Formula & Space group & Case & measured & Theory & Remark & Result \\
\hline
Gd6Co6AsP16 & I-43m, No. 217 & - & - & PBE+U & - & maximum atom-resolved spin moment 6.890 Bohr magnetons \\
LiLaV3O8 & P3, No. 143 & - & - & PBE+U & - & maximum atom-resolved spin moment 1.030 Bohr magnetons \\
FeGa2Se4 & I-42m & - & - & DFT (r2SCAN) & - & maximum atom-resolved spin moment 3.263 Bohr magnetons \\
Cs2RbCoO3 & P213, No. 198 & - & - & PBE+U & - & maximum atom-resolved spin moment 2.860 Bohr magnetons \\
KCrO2 & C2/m & - & - & DFT-PBE & - & maximum atom-resolved spin moment 2.956 Bohr magnetons \\
Mg3CoSi2O8 & Pmc21 & - & - & DFT-PBEsol & - & maximum atom-resolved spin moment 2.592 Bohr magnetons \\
Mg2CuZnO4 & R3m & - & - & HSE03 & - & maximum atom-resolved spin moment 0.648 Bohr magnetons \\
CdMnSeTe & P3m1, No. 156 & in the CdZnSeTe lattice & - & DFT-PBEsol & - & maximum atom-resolved spin moment 4.324 Bohr magnetons \\
NaLuCo2F8 & I422, No. 97 & - & - & DFT (r2SCAN) & - & maximum atom-resolved spin moment 2.770 Bohr magnetons \\
NiCrO4 & Pnma, No. 62 & - & - & DFT (r2SCAN) & - & maximum atom-resolved spin moment 1.580 Bohr magnetons \\
LiMnPO4 & Fdd2, No. 43 & - & LiMnPO4 (Pnma): ordered moment 4.29 μB (for Mn) & mBJ & not the ground state & maximum atom-resolved spin moment 4.657 Bohr magnetons \\
CsMnCl3 & R-3m, No. 166 & uniaxial strain ε = +1.5% along [1-100] & - & DFT-PBEsol & not the ground state & maximum atom-resolved spin moment 4.423 Bohr magnetons; strain energy per atom 0.473 meV/atom; uniaxial stress σ (positive in tension) 0.442 GPa \\
tetragonal EuTiO3 & - & - & - & HSEsol & - & maximum atom-resolved spin moment 6.673 Bohr magnetons \\
Na2Fe2Ge2O7 & Ama2, No. 40 & - & - & DFT (r2SCAN) & - & maximum atom-resolved spin moment 3.560 Bohr magnetons \\
hexagonal perovskite RbNiCl3 & - & ε_biax = -2.25% in the (0001) plane, all other strains zero & unstrained RbNiCl3 (hexagonal, P63/mmc): ordered moment 1.5 μB (for Ni, 4.2 K) & DFT (r2SCAN) & - & maximum atom-resolved spin moment 1.592 Bohr magnetons; strain energy per atom 4.326 meV/atom; mean in-plane stress σ_∥ (positive = tensile) -1.337 GPa \\
VSi3C4 & P3m1 & on the lattice of ZrSi3C4 & - & HSE03 & - & maximum atom-resolved spin moment 0.928 Bohr magnetons \\